First-principles data

Calculations on KAgPdF6 (I-4) with r2SCAN yield a calculated electronic band gap of 1.9 eV.

With HSE06, we obtain for CaYFeH5 (Imm2) a calculated electronic band gap of 1.0 eV.

With r2SCAN, we obtain for La2Zr3Si4 (P21/c) a calculated electronic band gap of 0.0 eV.

Calculations on NaMnCrS4 (Imma) with PBE yield a calculated electronic band gap of 0.2 eV.

Calculations on Na3AlAs2 (Ibam) with DD-RSH-CAM with spin-orbit coupling yield a calculated electronic band gap of 2.1 eV.

With HSE06, we obtain for TlRhF6 (R-3) a calculated electronic band gap of 2.9 eV.

Measurements on Na2Ca2(CO3)3 (Amm2) find an optical gap of 6.05 eV (powder, UV cutoff edge in diffuse reflectance). With PBE0, we obtain for shortite Na2Ca2(CO3)3 a calculated electronic band gap of 7.3 eV.

With evGW0, we obtain for NaCaSb (F-43m) a calculated electronic band gap of 2.8 eV.

With HSE06, we obtain for CuGa3As2Te2 (P-4m2) a calculated electronic band gap of 0.9 eV.

Calculations on Na2Sr2W3O12 (R32) with HSE06 yield a calculated electronic band gap of 6.2 eV.

With PBE, we obtain for Tl4HfS4 (I-4) a calculated electronic band gap of 2.4 eV.

With HSE06, we obtain for Li2CaGe (Pnma) a calculated electronic band gap of 0.0 eV.

With HSE06, we obtain for Rb3YF6 (P2_1/c) a calculated electronic band gap of 8.4 eV.

Calculations on Na3As (Fm-3m) with HSEsol yield a calculated electronic band gap of 0.9 eV.

With r2SCAN, we obtain for Cs2NbOBr5 (P4/nmm) a calculated electronic band gap of 1.8 eV.

Calculations on ordered GdGa0.5Al1.5 (R-3m) with r2SCAN yield a calculated electronic band gap of 0.0 eV.

Calculations on O2H5Br (Pm) with HSE06 yield a calculated electronic band gap of 5.6 eV.

Calculations on K2PdSe2 (Immm) with DD-r²SCANH with spin-orbit coupling yield a calculated electronic band gap of 2.0 eV.

With r²SCAN+U+rVV10, we obtain for VBr4 (P-43m) a calculated electronic band gap of 0.6 eV.

Calculations on Na2Pt3Tl2 (P6/mmm) with r2SCAN yield a calculated electronic band gap of 0.0 eV.

Calculations on PbNi2F6 (P4_2/mnm) with r²SCAN+U yield a calculated electronic band gap of 4.5 eV.

Calculations on ScAsS (P4/nmm) with PBE yield a calculated electronic band gap of 0.0 eV.

With PBEsol, we obtain for Cu2CoSn (Fm-3m) a calculated electronic band gap of 0.0 eV.

Calculations on KBaCeBiO6 (F-43m) with HSE06 yield a calculated electronic band gap of 3.5 eV.